We ran r²SCAN+rVV10 on K3NaNp2S6 (space group C2/m) and found that its mean electron mass is 13.00 electron masses.
When YAg2Al2 (space group P4/nmm) is calculated with r²SCAN, the unscreened plasma energy of free electrons is 5.71 eV, the least unscreened plasma energy over polarisations is 5.37 eV, the lowest plasmon is 11.80 eV, the plasmonic quality −ε1/ε2 at 633 nm is 0.65, the sunlight absorbed by an opaque piece is 36 % and the daylight through a 10 nm film is 43 %.
When Tl2AgAsSe4 (space group P1) is calculated with r²SCAN+rVV10, the energy above hull is 13 meV/atom, the cohesive energy is 2.97 eV/atom, the density is 6.98 g/cm³ and the formation energy with spin-orbit coupling is -0.218 eV/atom.
We ran r²SCAN on Al8O5(BO4)(BO3)3 (space group C2/m) and found that its electron density of states mass is 0.61 m_e, its effective density of conduction states at 300 K is 1.2e+19 per cm³, its distance to the next conduction band is 0.61 eV, its hole mass is 12 m_e, its hole density of states mass is 9.2 m_e and its effective density of valence states at 300 K is 7e+20 per cm³.
We ran HSE06 with spin–orbit coupling on CaMg2Bi2 (space group P-3m1) and found that its electron mass in the lightest direction is 0.20 m_e, its electron mass in the heaviest direction is 0.62 m_e, its electron density of states mass is 0.45 m_e, its effective density of conduction states at 300 K is 7.5e+18 per cm³, its hole mass is 0.21 m_e and its hole mass in the lightest direction is 0.10 m_e. As measured, it has a hole mass of 0.46 m_e (single crystal, density-of-states mass from room-temperature Seebeck and Hall data).
When CuMgZn2S4 (space group I-42m) is calculated with r²SCAN, the energy of formation is -0.89 eV per atom.
When C6H14N2O9 (space group C2/c) is calculated with r²SCAN+rVV10, the volume is 8.7 Å³ per atom.
When Pd4AgAu (space group Cmmm) is calculated with r²SCAN, the absorption of a small sphere in water (400 to 700 nm) is 19 μm²/μm³ and the absorption of a small sphere in water (700 to 1350 nm) is 4.1 μm²/μm³.
When C20H22Cl2CuN2O2 (space group P-1) is calculated with r²SCAN+rVV10, the mean electron mass is 14.00 electron masses.
We ran r²SCAN shifted to the HSE06 gap on Na3Pa2TaN6 (space group C2/m) and found that its refractive index at 589 nm (perpendicular to the ab plane) is 2.28, its refractive index at 589 nm (along a) is 2.90 and its refractive index at 589 nm (along b) is 2.91.
When Cm6TeO12 (space group R-3) is calculated with r²SCAN, the field gradient Vzz (Te) is 2.89 ×10²¹ V/m² and the field gradient's asymmetry (Te) is 0.02.
We ran r²SCAN on La2AuAl2 (space group C2/m) and found that its energy of formation is -0.63 eV per atom.